First-principles data

Hf2GaO in R3m; DFT-HSE06; average volume per atom 15 Å^3/atom
CaO₃ in Aea2; r²SCAN+D3(BJ)-ATM; average volume per atom 12 Å^3/atom
In₂AlGaN₃As in Cm; DFT-HSE06; average volume per atom 16 Å^3/atom
KLiZnSe₂ in I4̄m2; DFT (LDA); average volume per atom 21 Å^3/atom
Ti₃Pt₂Ga in P4/mmm; r²SCAN+SOC; average volume per atom 15 Å^3/atom
SrZn₅ in F4̄3m; DFT-PBEsol; average volume per atom 18 Å^3/atom [expt.: SrZn5 (Pnma): volume 19.59 Å³/atom (diffraction)]
Ti₃O in Cmcm; MACE-MPA-0 (machine-learned potential); average volume per atom 15 Å^3/atom [expt.: Ti3O (P-31c): volume 13.72 Å³/atom (diffraction)]
PbSnSSe in R3̄m; DFT-PBEsol; average volume per atom 26 Å^3/atom
Hf2V3Co in R-3m; optPBE-vdW; average volume per atom 16 Å^3/atom
CuAl in P6/mmm; optB86b-vdW; average volume per atom 15 Å^3/atom [expt.: CuAl (C2/m): volume 14.03 Å³/atom (diffraction)]
LiAgO2 in C2/c; HSEsol+SOC; average volume per atom 11 Å^3/atom
LaPd₂Pt₂Ag in Imm2; DFT-HSE06; average volume per atom 18 Å^3/atom
ZnSnF6 in R-3, +1.5% biaxial strain in the (0001) plane; DFT-r2SCAN; average volume per atom 14 Å^3/atom [expt.: unstrained ZnSnF6 (R-3): volume 13.55 Å³/atom (diffraction)]
W₂MoGeC₄ in P3m1, -1% biaxial strain in the (11-20) plane; r²SCAN+rVV10; average volume per atom 12 Å^3/atom
indium(I) selenide in P3̄m1; vdW-DF3-opt1; average volume per atom 27 Å^3/atom
CsNaMg₂As₂ in P4mm; DFT-HSE06; average volume per atom 29 Å^3/atom